Computed values

trigonal Pb₂SiGe₃ [P3m1], on the lattice of Sn2SiGe3
functional: GGA-PBEsol
average distance from each atom to its closest neighbor: 2.457 Å
avg. NN distance at the Pb site (4 neighbors): 2.674 Å

cubic CsRbTiCl₆ [F4̄3m]
functional: GGA-PBE
ν_H: 0.288
aggregate compressional wave velocity V_P: 2.388 km s⁻¹
isotropic aggregate V_S: 1.303 km s⁻¹
Debye temperature (elastic): 137.2 K

trigonal GePb₇C₇Sn [P3m1]
functional: MACE-MPA-0 (machine-learned potential)
cell volume per atom: 20.0 Å³/atom

orthorhombic SrLuCuS₃ [Cmcm]
functional: BLYP
cell volume per atom: 22.8 Å³/atom
measured: volume = 21.15 Å³/atom (298 K, diffraction)

rhombohedral Zr₄C₃N [R3̄m], -1.6% biaxial strain in the (10-10) plane
functional: GGA-PBE
mean density of states in a window of roughly ±0.2 eV centred on E_F: 0.160 states/eV per atom
strain energy per atom: 11.03 meV per atom
avg. in-plane stress (+ = tension): -8.632 GPa

monoclinic ZrTaGe₂Si₂ [C2]
functional: GGA-PBEsol
formation energy: -0.52 eV per atom

rutile MnF2 [P42/mnm]
functional: GGA-PBEsol
cell volume per atom: 13.1 Å³/atom
measured: volume = 13.10 Å³/atom (diffraction)

CdP2O6 [C2/c]
functional: LDA
theoretical band gap: 4.11 eV

scheelite-type hafnium germanate
functional: SevenNet-0+D3(BJ) (machine-learned potential)
remark: without LO-TO splitting
highest phonon wavenumber at q = 0 (without LO–TO splitting): 743 cm-1

trigonal MgZnSe₂ [P3m1], -1.6% biaxial strain in the (0001) plane
functional: vdW-DF-cx
remark: without LO-TO splitting
highest phonon wavenumber at q = 0 (without LO–TO splitting): 302 cm-1

monoclinic SnGe₄SiN₈ [Pm], -0.8% uniaxial strain along [100]
functional: PBE+D3(BJ)
average electron effective mass: 0.27 mₑ

rhombohedral ScInN₂ [R3̄m], +1% biaxial strain in the (11-20) plane
functional: GGA-PBEsol
remark: without LO-TO splitting
highest phonon wavenumber at q = 0 (without LO–TO splitting): 571 cm-1

monoclinic PdCoB₂ [P2₁/m]
functional: PET-OMat-S (machine-learned potential)
formation energy: -0.11 eV per atom

trigonal MoSSe [P3m1]
functional: optB88-vdW
theoretical direct gap E_g,dir: 0.720 eV

hexagonal YNi₂Al₃ [P6/mmm], -1.5% biaxial strain in the (11-20) plane
functional: GGA-PBEsol
strain energy per atom: 5.708 meV per atom
avg. in-plane stress (+ = tension): -3.918 GPa

VWSe4, sheet, +1% biaxial strain in its plane
functional: LDA
mean density of states in a window of roughly ±0.2 eV centred on E_F: 0.655 states/eV per atom

tetragonal SnSi₃Ge₄ [P4̄m2]
functional: GFN1-xTB (tight binding)
cell volume per atom: 24.2 Å³/atom

cubic CsSnBr3 [Pm-3m], +1% biaxial strain in the (110) plane, other dimensions held
functional: GGA-PBEsol
remark: doubtful: the result may have an error that comes from the set-up or the analysis
average electron effective mass: 0.09 mₑ

fluorite-type nickel disilicide
functional: GGA-PBE
mean density of states in a window of roughly ±0.2 eV centred on E_F: 0.304 states/eV per atom
mean carrier speed at the Fermi energy: 6.916 10⁵ m/s

hexagonal BeVN₂ [P6₃/mmc]
functional: MACE-MPA-0 (machine-learned potential)
minimum optical phonon frequency ω_min at the Γ point (imaginary modes negative): -125.7 cm-1

orthorhombic CoNi₃Si₈ [Cmmm]
functional: r²SCAN
theoretical band gap: 0.00 eV

orthorhombic ScB₃N₄ [Pmm2]
functional: LDA
mean density of states in a window of roughly ±0.2 eV centred on E_F: 0.108 states/eV per atom

WMoO6 [P21/m], -1.6% uniaxial strain along [010]
functional: rev-vdW-DF2
theoretical band gap: 1.30 eV

rhombohedral Ag₃BS₃ [R3̄c]
functional: GGA-PBE
cell volume per atom: 20.9 Å³/atom

monoclinic NaCuH₂O₂ [C2]
functional: r²SCAN
remark: doubtful
hole effective mass m_h* harmonically averaged over directions: 2.561 mₑ

orthorhombic Co₃Pd [Imm2], -3.6% biaxial strain in the (010) plane
functional: MEAM (force field)
strain energy per atom: 55.26 meV per atom
avg. in-plane stress (+ = tension): -21.93 GPa

triclinic MoTe₄Br [P1̄], at 1 GPa
functional: r2SCAN+D3(BJ)
average electron effective mass: 0.40 mₑ

cubic Ge₃As₄ [I4̄3d], +0.8% biaxial strain in the (001) plane
functional: SevenNet-l3i5+D3(BJ) (machine-learned potential)
minimum optical phonon frequency ω_min at the Γ point (imaginary modes negative): 23.13 cm-1

rhombohedral Li₂SbPO₆ [R3̄]
functional: GGA-PBEsol
Debye temperature (elastic): 781.5 K

hexagonal molybdenum phosphide [P6₃/mmc], started as wurtzite
functional: GGA-PBEsol
cell volume per atom: 17.3 Å³/atom
measured: MoP (P-6m2): volume = 14.35 Å³/atom (diffraction)

orthorhombic Na₃AgS₂ [Ibam]
functional: RPBE
average electron effective mass: 0.38 mₑ

orthorhombic BaSrZrTiO₆ [Pmmm]
functional: r²SCAN
hole effective mass m_h* harmonically averaged over directions: 1.383 mₑ